DFT results

Experimentally, HfO2 (monoclinic, P21/c) at ambient pressure has a band gap of 5.8 eV. At the r²SCAN-L level, anatase HfO2 (I41/amd) (at 3 GPa) shows a calculated electronic band gap of 4.71 eV.
At the PET-OMAD-S+D3(BJ) (machine-learned potential) level, MgTiRhGa (F-43m) shows a cell volume per atom of 14.2 Å³ per atom.
According to r²SCAN+SOC, Sc2SbBi (P63/mmc) has a cell volume per atom of 26.5 Å³ per atom.
At the rVV10 level, Cd1 Mn1 Sn1 (#129) (remark: not the ground state) shows a bulk modulus B of 56 GPa.
According to DFT-r2SCAN, SnSi5 (I-4m2) (at 1.5 GPa) has a relative change in volume ΔV/V<sub>0</sub> of -1.696 %.
At the r²SCAN+D3(BJ) level, Pt6AgSb (Fm-3m) shows a calculated electronic band gap of 0.00 eV.
According to PET-OMat-S (machine-learned potential), As5 B2 Ga3 (#160) has an E<sub>f</sub> of -0.01 eV per atom.
At the TASK level, ordered KGe<sub>0.5</sub>Sn<sub>0.5</sub>Bi (#156) shows a CBM effective mass of 0.11 m0.
According to DFT-HSE06, Pt1 Te2 (#164) (+1% axial strain along [11-20] at fixed cross-section) (remark: without LO-TO splitting) has a top zone-centre optical mode of 175 cm⁻¹.
According to DFT-PBEsol, Pb2Ge3C (Cm) has a cell volume per atom of 23.8 Å³ per atom.
Measurements on Ga1 N1 (P63mc) find a volume of 11.52 Å³/atom (diffraction). According to DFT-PBEsol, Ga1 N1 (#136) has a cell volume per atom of 11.9 Å³ per atom.
According to GW (G₀W₀@PBEsol), Sn2PbGe3Te6 (P1) has a calculated electronic band gap of 0.40 eV.
According to BEEF-vdW, Sc2 Zn1 Zr3 (#123) has a DOS within ~0.2 eV of E<sub>F</sub> of 1.213 states/eV per atom.
At the DFT-HSE06 level, Ca1 F4 Pb1 (#123) shows a cell volume per atom of 15.6 Å³ per atom.
According to DFT-r2SCAN, Ba1 F6 Pd1 (#225) has a density of 3.314 g/cc, an average nearest-neighbour interatomic distance of 1.993 Å, a cell parameter a of 8.950 Å and a mean bond length between the Ba site and its 6 nearest neighbours of 2.564 Å.
At the DFT (LDA) level, PdO2 (P-3m1) (remark: doubtful: it relaxed to a cell whose proportions differ from the given one's by over 8%) shows a stiffness matrix element C13 of 36.74 GPa, a stiffness matrix element C33 of 49.91 GPa, a stiffness matrix element C44 of 23.30 GPa and a ν<sub>VRH</sub> of 0.241.
At the DFT-r2SCAN level, Cd1 Pb3 S6 Sn2 (#38) shows a lowest zone-center optical phonon frequency (negative if imaginary) of -123.4 cm⁻¹.
According to DFT (LDA), Ir3 Ru1 Sr8 (#221) (-1% strain applied along the [111] axis) has a calculated electronic band gap of 0.00 eV.
At the DFT-r2SCAN level, Ni1 Pd1 V4 (#65) ((001) plane strained biaxially by +1.5%) (remark: without LO-TO splitting) shows a top zone-centre optical mode of 297 cm⁻¹.
According to LDA+U, Cu3VS2Te2 (Cmm2) has a m<sub>h</sub>* (harmonic average over directions) of 0.436 m0.
At the PET-OMat-S (machine-learned potential) level, Ge1 Ni7 (#225) ((001) plane strained biaxially by +3.6%, remaining dimensions unchanged) (remark: without LO-TO splitting) shows a top zone-centre optical mode of 255 cm⁻¹.
According to DFT-HSE06, O7 Ta1 Y3 (#63) has a calculated E<sub>g</sub>^dir of 5.268 eV.
At the DFT-r2SCAN level, Au1 Ga4 In1 Y1 (#123) shows a resistivity ρ at 300 K of 23.5 μΩ·cm.
According to LDA (VWN), Fe1 Ga1 Pb1 (#216) (remark: not the ground state) has a DOS within ~0.2 eV of E<sub>F</sub> of 1.473 states/eV per atom, a mean Fermi velocity ⟨v<sub>F</sub>⟩ of 2.683 10⁵ m/s, a spin polarisation in the vicinity of the Fermi level of -70.06 % and a maximum local spin moment of 1.891 Bohr magnetons.